Measurements on Ga2S3 (Cc) find a density of 3.65 g/cm³ (298 K) and a cohesive energy of 3.92 eV per atom (heats of formation). DFT-r2SCAN predicts that alpha′-gallium sesquisulfide in Cc has a theoretical density of 3.56 g/cm3, a ΔE vs. competing phases of -32 meV/atom and an E_coh per atom of 3.72 eV per atom.
evGW0 from r2SCAN predicts that trigonal ZnMg₂As₂ in P3m1 has an evGW0 direct band gap of 1.75 eV.
derived from VASP (r2SCAN) and from the RPA on formation and cohesion (on r2SCAN's orbitals) predicts that tetragonal In₆Ni₄Ca in I-42m has an unsigned error in the DFT E_form relative to RPA of 0.032 eV per atom.
As measured, TiC (Fm-3m) has a density of 4.9 g/cm³ (fibre) and a cohesive energy of 328 kcal/mol. DFT-r2SCAN gives rock salt titanium monocarbide in Fm-3m a theoretical density of 4.91 g/cm3, a ΔE vs. competing phases of -47 meV/atom, an E_coh per atom of 7.12 eV per atom and an electronic density of states at the Fermi level N(EF) of 0.13 per eV per atom.
DFT-HSE06 gives ErNbN2 in P63/mmc (remark: 4f levels left out) a computed smallest direct band-gap energy Eg,dir of 0.76 eV.
DFT-r2SCAN predicts that the (001) surface plane of orthorhombic Ni₂La₂Ge in Immm (non-spin-polarized) has a surface energy σ of 0.90 J m-2.
In experiments on Sr3MoN4 (Pbca), the volume is 18.28 Å³/atom (diffraction). DFT-HSE06 predicts that Sr3MoN4 in Pbca has an average volume per atom of 18.4 Å³/atom.
DFT-r2SCAN predicts that Ti3Te4 in P63/m (remark: the magnetic order is undecided) has a largest atomic magnetic moment of 0.93 μB, a μ0M of 0.07 T, an absolute spin polarisation at the Fermi level of 11 % and a FM stabilisation energy against the most favourable competing order of -33 meV per magnetic atom.
DFT-r2SCAN gives orthorhombic Sn₃Ti₂O₁₀ in Cmm2 an average volume per atom of 11.4 Å³/atom.
Experimentally, ZnTe (F-43m) has a formation enthalpy of -120.5 kJ/mol (zincblende, 298 K). r2SCANh gives ZnTe (zinc telluride) an enthalpy of formation of -0.62 eV per atom.
When CdSiAs2 (I-42d) is measured, the band gap is 1.55 eV (chalcopyrite, 298 K, direct). DFT-HSE06 predicts that chalcopyrite cadmium silicon arsenide has a computed bandgap energy of 1.51 eV.
DFT-r2SCAN predicts that Sr2Ru3O10 in P-1 has a magnetic moment of 0.00 Bohr magnetons per atom.